First-principles data

| Crystal | Symmetry | lab value | Method | Volume per atom [A^3/atom] |
|---|---|---|---|---|
| Fe2SeS | P4mm, no. 99 | - | r2SCAN+rVV10 | 20 |
| AuRhS2 | R-3m, no. 166 | - | r²SCAN | 19 |
| FeIn(BO3)2 | R-3, no. 148 | - | r2SCAN+U | 10 |
| Tl2O | R-3m | volume 22.51 Å³/atom (diffraction) | r2SCAN+rVV10 | 23 |
| Ni2Te3O8 | C2/c, no. 15 | - | r2SCAN+U | 14 |
| TlAsF6 | R-3, no. 148 | - | r²SCAN | 15 |
| HoRh3Si2 | P6/mmm, no. 191 | - | r²SCAN | 16 |
| monoclinic YO(OH) | - | - | r²SCAN | 11 |
| Pb4ScSb3O13 | R3m, no. 160 | - | r²SCAN | 14 |
| cubic perovskite AgNbO3 | - | AgNbO3 (Pbcm): volume 12.15 Å³/atom (292 K, diffraction) | r²SCAN | 12 |
| CuTiF6 | P-1, no. 2 | - | r²SCAN | 13 |
| Mg2SiO4 | Cmc2_1, no. 36 | Mg2SiO4 (Pnma): volume 10.37 Å³/atom (diffraction) | r²SCAN | 9 |